compound	space group	system	method	result	experiment
RhNa₃F₆	P2₁/c, #14	-	r²SCAN	magnetic moment per atom 0.00 μB/atom	-
K3P7S19	P21	-	HSE06	computed energy band gap 2.82 eV	-
V3Tc2F15	P1	-	r2SCAN+U	volumetric mass density 4.06 g cm⁻³	-
BeZrSi	P6̄m2, #187	-	r²SCAN	magnetic moment per atom 0.00 μB/atom	-
Ta₄GeTe₂	I4/mmm, #139	-	PBE	magnetic moment per atom 0.00 μB/atom	-
NbTaC	P2₁3, #198	-	PBE	formation energy -0.29 eV per atom	-
Cd₂Tl₂Te₃	I4̄m2, #119	-	r²SCAN	computed lowest direct bandgap 1.35 eV	-
AuLiS₂	P4₂/mmc, #131	-	r²SCAN	volumetric mass density 5.50 g cm⁻³; decomposition energy (negative if stable) 46 meV/atom; cohesive energy Ec 3.31 eV per atom	-
rhombohedral Ni₃Se₂	R32, #155	-	r²SCAN	B0 117 GPa	-
La₄I₉Br₃	Pm, #6	-	HSE06	computed energy band gap 2.73 eV	-
β-NiO₂H	C2/m, #12	-	r2SCAN+rVV10	volumetric mass density 4.65 g cm⁻³; decomposition energy (negative if stable) 26 meV/atom; cohesive energy Ec 4.33 eV per atom	NiO2H (β): density = 4.62 g/cm³ (powder, X-ray diffraction)
LiAlH4	P3121	-	r²SCAN	volumetric mass density 0.81 g cm⁻³; decomposition energy (negative if stable) 31 meV/atom; cohesive energy Ec 2.61 eV per atom	LiAlH4 (P21/c): density = 0.92 g/cm³, cohesive energy = 1472.7 kJ/mol (standard enthalpy of atomisation at 298 K)
half-Heusler NiMnAs	-	-	PBE	magnetic moment per atom 1.33 μB/atom	-
Ni₂KS₃	R3̄m, #166	-	r2SCAN+rVV10	computed lowest direct bandgap 0.73 eV	-
SrCs₂ICl₃	P4/nmm, #129	-	r2SCAN+rVV10	volume per atom 40.8 Å^3/atom	-
ReSrOF₄	C2/c, #15	-	a study of an altermagnet's splitting in HSE06 (with r2SCAN's k-mesh correction)	HSE06 mean altermagnetic band splitting 0.006 eV	-
Ir₃Zr₅Hf	Fmmm, #69	-	r²SCAN	volume per atom 20.3 Å^3/atom	-
PbF₂	I4̄2m, #121	-	r2SCAN+rVV10	volume per atom 15.5 Å^3/atom	PbF2 (Fm-3m): volume = 18.02 Å³/atom (diffraction)
cubic RbClO4	F-43m	start: r²SCAN	G0W0@r2SCAN	lowest direct r2SCAN+G0W0 bandgap 9.26 eV; energy difference between the lowest direct and fundamental quasiparticle gaps (G₀W₀, r²SCAN starting point) 0.00 eV	-
FeCsO₂	I4̄2d, #122	double counting: following, kelvin: 600	PBEsol+DMFT at 600 K	magnetic-ion PDOS normalized to the total DOS at the poorer DMFT gap edge (0 when the gap is absent or determined by a wide band) 43 %	-
Ca2I2O7	C2/m	-	r²SCAN	computed energy band gap 3.18 eV	-
orthorhombic InLaO₃	Pnma, #62	-	HSE06	computed lowest direct bandgap 4.31 eV	-
PbPd₂Rb	R3̄m, #166	-	r²SCAN	volume per atom 29.5 Å^3/atom	-
MnK₂P	P4/nmm, #129	-	PBE	formation energy -0.33 eV per atom	-